Computed values

Sb3AsO6 in R-3m, rhombohedral by HSE => computed electronic band gap 4.02 eV
Ca2HgAs2 in Cmc21, orthorhombic by HSE => computed electronic band gap 0.93 eV
Hg2Zn3(CN)4Cl2 in Cm, monoclinic by HSE => computed electronic band gap 3.22 eV
Cd7Te6Br2 in P-4m2 by HSE => computed electronic band gap 1.64 eV
cubic BaF2 in Fm-3m by G0W0 with spin-orbit coupling => computed electronic band gap 10.49 eV; vs measured: band gap 10.5 eV
triclinic Mg2B2O5 by HSE => computed electronic band gap 7.25 eV
CaCdTi2O6 in R3, rhombohedral by HSE => computed electronic band gap 4.39 eV
BiSeBr in Pmn21 by HSE => computed electronic band gap 1.89 eV; vs measured: BiSeBr (Pnma): optical gap 1.54 eV (light polarised E perpendicular to c)
2H-PbI2 in P-3m1, trigonal by DD-r2SCANH with spin-orbit coupling => computed electronic band gap 2.49 eV; vs measured: band gap 2.3 eV
CsGeAs3O6 in R3m, rhombohedral by G0W0 with spin-orbit coupling => computed electronic band gap 4.20 eV
Mg2PtCd in Fm-3m, cubic by r²SCAN => computed electronic band gap 0.00 eV
Cs2LiAuO2 in Fmmm, orthorhombic by HSE => computed electronic band gap 2.93 eV